[r2SCAN+rVV10] orthorhombic Cr2Se2IBr (space group Imm2, No. 44): volume per atom = 25.2 Å^3/atom
[BEEF-vdW] ScMo(BO3)2 (space group C2/c): volume per atom = 10.3 Å^3/atom
[r2SCAN+rVV10] body-centered tetragonal ZnO: volume per atom = 12.2 Å^3/atom; vs measured: ZnO (P63mc): volume 11.80 Å³/atom (diffraction)
[r2SCAN] trigonal Na4Li2ZrTi3Te9 (space group P3m1, No. 156): volume per atom = 26.7 Å^3/atom
[r2SCAN] cubic Ni2SiS4 (space group Fd-3m, No. 227): volume per atom = 16.4 Å^3/atom
[r2SCAN] PdSnGe (space group P3m1): volume per atom = 21.7 Å^3/atom
[r2SCAN+rVV10] rhombohedral La3Th9Sb13Te3 (space group R3, No. 146): volume per atom = 30.5 Å^3/atom
[r2SCAN+rVV10] triclinic BiScO2 (bismuth scandium oxide) (space group P-1, No. 2): volume per atom = 16.5 Å^3/atom
[r2SCAN+rVV10] monoclinic In5AsP4 (space group P21, No. 4): volume per atom = 26.0 Å^3/atom
[r2SCAN] orthorhombic AlTi3O6 (aluminum titanium oxide) (space group Pna21, No. 33): volume per atom = 10.5 Å^3/atom
[r2SCAN] triclinic TaF (tantalum fluoride) (space group P-1, No. 2): volume per atom = 17.0 Å^3/atom
[r2SCAN+rVV10] orthorhombic Zn3O2(CO3) (space group Pbam, No. 55): volume per atom = 9.9 Å^3/atom
[r2SCAN] orthorhombic Sr3Co2Ni4P6 (strontium cobalt nickel phosphide) (space group Immm, No. 71): volume per atom = 16.7 Å^3/atom
[r2SCAN] trigonal Y2Si (yttrium silicide) (space group P-31m, No. 162): volume per atom = 26.0 Å^3/atom
[r2SCAN+U] monoclinic BaCoInO4 (barium cobalt indium oxide) (space group P21, No. 4): volume per atom = 13.2 Å^3/atom
[r2SCAN] rhombohedral intermetallic Zr5Co5Bi3 (space group R3m, No. 160): volume per atom = 19.0 Å^3/atom
[r2SCAN+rVV10] orthorhombic NaLiPdSe2 (sodium lithium palladium selenide) (space group Cmc21, No. 36): volume per atom = 19.9 Å^3/atom
[r2SCAN] monoclinic Al3O4(OH) (space group Cc, No. 9): volume per atom = 7.8 Å^3/atom
[r2SCAN] triclinic SrIn2WTe6 (strontium indium tungsten telluride) (space group P1, No. 1): volume per atom = 35.6 Å^3/atom
[r2SCAN] orthorhombic HfSi6 (hafnium silicide) (space group Pmma, No. 51): volume per atom = 17.6 Å^3/atom
[r2SCAN+rVV10] YScSe3 (space group Cmcm), no spin: volume per atom = 23.4 Å^3/atom
[r2SCAN+U] Li2FeF4 (space group P4/mmm): volume per atom = 16.9 Å^3/atom
[r2SCAN+rVV10] RbCuGe2Te3 (space group P63/m): volume per atom = 31.1 Å^3/atom
[r2SCAN+rVV10] tetragonal intermetallic TbSn3Bi5 (space group P4/nmm, No. 129): volume per atom = 31.9 Å^3/atom